Simulation summary

When ZrV2N3 in P4/nmm is calculated with r2SCAN+SOC, the density of states N(E) averaged over approximately EF ± 0.4 eV is 0.694 states/eV per atom. When K₄CsH₅ in C2/m, No. 12 is calculated with GGA-PBEsol (remark: without LO-TO splitting), the ω_max(Γ) is 752 cm^-1. When BiSr₂Cs₂As in P4mm, No. 99 is calculated with sX-LDA, the theoretical band gap Eg is 1.02 eV. We ran optB88-vdW on Ga₃YCa₂ in P4/mmm, No. 123 and found that its heat of formation is -0.56 eV per atom. We ran rVV10 on Ga₅In₃Se₅S₃ in P3m1, No. 156 ((0001) in-plane biaxial strain of -0.75%) and found that its theoretical band gap Eg is 0.43 eV. When BiAsSeTe2 in R-3m is calculated with LDA (remark: doubtful: it includes the strain energy of another functional's geometry), the heat of formation is -0.14 eV per atom. When α-zinc diphosphide in P4₃2₁2, No. 96 is calculated with r²SCAN, the lattice parameter a is 5.059 Å, the c-axis length is 18.44 Å, the mass per unit volume is 3.585 g cm⁻³, the mean nearest-neighbor separation is 2.232 Å, the minimum first-shell coordination distance d_min of Zn is 2.349 Å and the largest Zn–ligand distance in the first coordination shell is 2.399 Å. Experiment gives it a = 5.08, c = 18.59 Å (tetragonal) and a density of 3.51 g/cm³ (tetragonal). We ran HSE06+D3 on VS2IBr in P-1 (on the lattice of NbS2IBr) and found that its theoretical Eg^dir is 2.109 eV. We ran HSE on Zr2CO in R-3m (-0.5% uniaxial strain along [0001]) and found that its volume is 12.5 Å³/atom. When SnAgZr in F4̄3m, No. 216 is calculated with HSE, the density of states N(E) averaged over approximately EF ± 0.2 eV is 0.529 states/eV per atom, the Fermi velocity averaged over the Fermi surface is 5.486 10⁵ m/s, the Voigt–Reuss–Hill shear modulus is 34.09 GPa, the isotropic Young's modulus in the Voigt–Reuss–Hill (VRH) scheme is 92.10 GPa, the elastic stiffness c11 is 132.1 GPa and the elastic stiffness c12 is 88.46 GPa. When IrY₂Si in Amm2, No. 38 (under uniaxial strain of -1% in the [001] direction) is calculated with r²SCAN, the frequency of the lowest Γ-point optical mode (negative values denote imaginary frequencies) is 89.79 cm^-1. We ran SOGGA on barium silicide (BaSi₂) in P4₃32, No. 212 ((001) in-plane biaxial strain of +1.2%) and found that its frequency of the lowest Γ-point optical mode (negative values denote imaginary frequencies) is 54.67 cm^-1. We ran GGA-PBEsol on MgCaSe₂ in P4/mmm, No. 123 ((100) in-plane biaxial strain of -1.5%) and found that its volume is 22.4 Å³/atom. We ran r²SCAN on InTaO4 in Cmmm (+4.5% biaxial strain in the (001) plane, other dimensions held) and found that its E(ε) − E(0) is 56.51 meV/atom and its avg. in-plane stress (+ = tension) is 14.82 GPa. When CoNi3Mn4 in Im-3m is calculated with r²SCAN, the net magnetization is 2.37 μB/atom. We ran HSE on Ga₃AlRh₆Fe₂ in I4mm, No. 107 and found that its net magnetization is 0.78 μB/atom. We ran PET-MAD-S 1.6 (machine-learned potential) on TaTi3 in I4/mmm and found that its heat of formation is 0.09 eV per atom. We ran HSE on LaPdSn in P-62m (remark: without LO-TO splitting) and found that its ω_max(Γ) is 170 cm^-1. We ran HSE on In₂BP₃ in I4̄m2, No. 119 (under uniaxial strain of -1.5% in the [001] direction) and found that its theoretical Eg^dir is 1.058 eV. When Pb₃SiGe₄ in R3m, No. 160 (at the lattice parameters of Sn₃SiGe₄) is calculated with r2SCAN+SOC, the density of states N(E) averaged over approximately EF ± 0.2 eV is 0.221 states/eV per atom. We ran SevenNet-l3i5 (machine-learned potential) on HfZrGe2As2 in P4mm and found that its heat of formation is -0.73 eV per atom. When MgB₂Se₄ in I4/m, No. 87 is calculated with r²SCAN, the heat of formation is -0.45 eV per atom. When IrPbCsH₆ in P3m1, No. 156 (at the lattice parameters of RbPbIrH₆) is calculated with rSCAN, the theoretical Eg^dir is 2.651 eV. We ran PET-MAD-S 1.6 (machine-learned potential) on AlInLi₂SeS₃ in P1, No. 1 and found that its volume is 22.1 Å³/atom. When InCu₂Co in P4/mmm, No. 123 (at the lattice parameters of PdCu₂In) is calculated with PBEsol+SOC, the density of states N(E) averaged over approximately EF ± 0.2 eV is 0.800 states/eV per atom, the maximum local spin moment is 0.726 μB and the maximum magnitude of the site-projected orbital moment is 0.068 μB. When RuZrK₂O₆ in Fm3̄m, No. 225 is calculated with TM, the volume is 12.9 Å³/atom. When CuO in P42/mmc (on the lattice of PdO) is calculated with PBEsol+DMFT, the largest screened d-shell local moment in the paramagnetic phase is 0.868 μB and the largest instantaneous d-electron local moment is 0.951 μB. When Ag₅Ca in F4̄3m, No. 216 is calculated with r²SCAN, the heat of formation is -0.15 eV per atom. We ran optB88-vdW on Cd4HgTe5 in I-4m2 and found that its theoretical Eg^dir is 0.196 eV. Experimentally, Cd4HgTe5 (alloy, F-43m) has a band gap of 1.05 eV (300 K, optical transmission). When Pt₃SnZrSe₁₀ in P3m1, No. 156 (pressure: 6 GPa) is calculated with vdW-DF3-opt1, the density of states N(E) averaged over approximately EF ± 0.4 eV is 0.221 states/eV per atom. We ran r2SCAN+D3(BJ)-ATM on LiScBaSSe₂ in Cmcm, No. 63 ((100) in-plane biaxial strain of +2%) and found that its volume is 23.8 Å³/atom. We ran vdW-DF-cx on InAu₂Ca in P4/mmm, No. 123 and found that its elastic stiffness c13 is 64.88 GPa, its elastic stiffness c33 is 103.2 GPa, its elastic stiffness c44 is 35.93 GPa, its polycrystalline Poisson's ratio ν (Hill average) is 0.332, its polycrystalline longitudinal elastic wave velocity vl is 3.278 km s⁻¹ and its speed of sound (shear waves, polycrystal) is 1.645 km s⁻¹.